Calculated properties

When cubic RbF (Fm-3m) is calculated with SevenNet-0 (machine-learned potential), the V/N is 23.5 Å³/atom. Experiment gives it a volume of 22.43 Å³/atom (diffraction).
We ran PET-MAD-S 1.6 (machine-learned potential) on cubic Li2ZnGe (F-43m) and found that its V/N is 14.0 Å³/atom. As measured, Li2ZnGe (F-43m) has a volume of 14.28 Å³/atom (diffraction).
We ran DFT (r2SCAN) on orthorhombic CdInGaSe4 (P222) and found that its V/N is 27.6 Å³/atom.
We ran WC on cubic Cs2KGaCl6 (F-43m) and found that its V/N is 32.8 Å³/atom.
We ran DFT-PBE on rocksalt MgO and found that its V/N is 9.6 Å³/atom. Experimentally, it has a volume of 9.35 Å³/atom (300 K, diffraction).
We ran CHGNet 0.3.0 (machine-learned potential) on zincblende AlAs (F-43m) and found that its V/N is 23.6 Å³/atom. Measurements on it find a volume of 22.67 Å³/atom (diffraction).
We ran PET-OMat-S (machine-learned potential) on triclinic ordered Si2.5Sn0.5C2 (P1) and found that its V/N is 13.2 Å³/atom.
We ran DFT-PBE on tetragonal CuPt (P4/mmm) and found that its V/N is 13.9 Å³/atom.